Formula	Space group	System	Functional	Remark	V/N [A^3/atom]	experimental value
In5 N1 P4	R3m	uniaxially strained by -3% along [0001]	SevenNet-0 (machine-learned potential)	-	23.7	-
Al1 In1 Li2 S2 Se2	C2	-	PET-OMat-S (machine-learned potential)	-	23.4	-
Ni1 Sn1	P6_3/mmc	-	DFT-PBEsol	-	16.8	volume 18.18 Å³/atom (diffraction)
As3 Sb1 Sn4 Sr2	Cm	-	optB88-vdW	-	31.1	-
Al1 As2 Ga2 P1	I-4m2	-	r2SCAN+D4	-	21.7	-
Y2PtAu	Fm-3m	-	mBEEF	-	21.9	-
TaNbB4	Pmma	2 + 2 superlattice	DFT-PBEsol	-	9.1	-
Ag2AlBTe3Se	P1	-	DFT-PBEsol	-	25.2	-
Al4P2AsSb	R3m	-	r2SCAN+D3(BJ)	-	22.8	-
Ga4PAsSb2	I-4	-	BEEF-vdW	-	26.2	-
Ag3 Li3 O8 Sb2	R3	-	DFT-PBEsol	-	13.1	-
GeSiC	P3m1	-	DFT-PBEsol	-	13.8	-
Se1 Te1 Zn2	P-4m2	uniaxially strained by +0.5% along [001]	DFT-PBEsol	-	25.1	-
Al6 Hf1 Y1	P-6m2	-	r2SCAN+SOC	-	18.0	-
Al3 As2 Ga1 P2	P3m1	-	DFT (LDA)	-	21.2	-
lanthanum lutetium oxide (LaLuO3)	P-6m2	-	PBE0	-	20.0	-
Ag2 Au1	Immm	-	rSCAN	-	17.3	-
Ag2 Au1 Cu3 In3 Y3	Imm2	-	DFT-PBEsol	-	19.0	-
Mo2 Si1	I4/mmm	-	rVV10	-	14.9	-
Ge1 Ir1 Zr1	P-62m	-	DFT-PBEsol	-	16.4	-
Cu2HgSiSe4	I-42m	-1.5% biaxial strain in the (001) plane	HISS+SOC	-	22.2	-
In2AlN3	P3m1	-0.5% uniaxial strain along [0001]	DFT-PBEsol	-	13.7	-
ScZrRuPt	F-43m	-1% biaxial strain in the (001) plane	BLYP	-	18.5	-
Cd1 Sb4 Se1 Tl4	R3m	-	PET-MAD-S 1.6 (machine-learned potential)	-	35.8	-
MgPbSn4SeS5	Pm	-	MACE-MPA-0 (machine-learned potential)	-	25.3	-
As1 Ba1 Mn2 P1	I4mm	-	hybrid DFT (HSE06)	doubtful: it relaxed to a cell whose proportions differ from the given one's by over 8%	24.2	-
B2 Cs1 Nb1 O6	R-3m	-	DFT-PBEsol	-	14.1	B2 Cs1 Nb1 O6 (Pmn21): volume 14.58 Å³/atom (diffraction)
Nb2W3Co4	P-3m1	-	DFT-PBEsol	doubtful: this method may have relaxed the cell to another structure than the given one	13.8	-
anhydrous copper nitroprusside (FeCuC5N6O)	-	-	hybrid DFT (HSE06)	-	19.9	-
ZrTiNbN3	I4mm	-	hybrid DFT (HSE06)	-	10.7	-
Mo3WTe8	P-6m2	-	rev-vdW-DF2	-	29.1	-
ScZrLiZn	P4mm	-	r2SCAN+D3(BJ)	-	18.8	-